DFT results

Formula & Space group & Case & Theory & Computed Eg [eV] & experiment \\
\hline
Cs₂PbBrI₃ & Immm & (001) biaxial strain, ε∥ = +1.6%, ε⊥ = 0 & HSE & 2.6 & - \\
TiW₃ & P4/mmm & - & r²SCAN & 0.0 & - \\
InGaZnO4 & R3m & +3% shear strain between [0001] and [11-20] & HSE & 2.9 & unstrained InGaZnO4 (phase not stated): band gap = 3.4 eV \\
ZrGa₂Ge & I4/mmm & - & DFT-LDA & 0.0 & - \\
LaCo2B2 & I4/mmm & -3% biaxial strain in the (001) plane, other dimensions held & HSE & 0.0 & unstrained LaCo2B2 (I4/mmm): band gap = 0 eV (metallic, no gap) \\
Ag₃Cu & Pm3̄m & - & rev-vdW-DF2 & 0.0 & - \\
MgNa₂SnTe₄ & I4̄ & - & rev-vdW-DF2 & 1.2 & - \\
Mg₂Ge₂PBi₃ & C2 & - & MS2 & 0.0 & - \\
Cd₄Hg₂Se₂TeS₃ & C2 & - & CAM-B3LYP & 3.5 & - \\
ordered MgTe₀.₅S₀.₅ & Pm & - & PBEsol+D3 & 2.0 & - \\
LaAl & Pm-3m & - & r²SCAN & 0.0 & LaAl (Cmcm): band gap = 0 eV (a metal, no gap) \\
BaAgAl₂Si & Imm2 & using the BaMgAl₂Si cell parameters & DFT-LDA & 0.0 & - \\
ordered Sn₀.₂₅Ge₀.₇₅C & Amm2 & - & HSE & 2.8 & - \\
PtPdIn & C2/m & sheared by +1.8% between the [010] and [001] axes & v2-sregTM & 0.0 & - \\
Au₂NiGa & P4/mmm & using the Ir₂NiGa cell parameters & WC & 0.0 & - \\
CsAcO₂ & P6₃/mmc & - & GGA-PBEsol & 2.8 & - \\